Calculated properties

At the PBE level, Fe2PtNi (space group I4/mmm) shows a theoretical band gap of 0.00 eV.
According to PBEsol, InLiO (space group #12) (at 8 GPa) has a theoretical band gap of 0.00 eV.
According to LDA, mercury(II) sulfide (HgS) (space group #152) has a theoretical band gap of 0.00 eV. Measurements on it find a band gap of 2.0 eV (α (cinnabar, hexagonal)).
According to HSE06@PBE, Ba2CaAs2 (space group #36) ((001)-plane biaxial strain: +3.6%) has a theoretical band gap of 1.55 eV.
According to PBEsol, Pd3Cd3Sb2 (space group Pm) (+3% biaxial strain in the (010) plane, other dimensions held) has a theoretical band gap of 0.00 eV.
According to r2SCAN, TmP (space group Fm-3m) has a theoretical band gap of 0.00 eV.
At the r2SCAN level, Hf8C5 (space group #166) ((0001)-plane biaxial strain: +2%) shows a theoretical band gap of 0.00 eV.
According to RPBE, PbSb2O6-type SrSb2O6 (space group P-31m) (-1.2% biaxial strain in the (0001) plane) has a theoretical band gap of 2.60 eV. Experiment gives unstrained SrSb2O6 (P-31m) a band gap of 5.0 eV (powder, optical).
According to HSE03, ordered Sc0.5Al0.5N (space group #156) (at 3 GPa) has a theoretical band gap of 4.26 eV.
According to HSE06+SOC, ScInN2 (space group R-3m) has a theoretical band gap of 3.11 eV.
According to HSE06@PBE, AlBN2 (space group #156) (at 4 GPa) has a theoretical band gap of 5.51 eV.
According to PBE0@PBE, HgPNI2 (space group #38) has a theoretical band gap of 2.63 eV.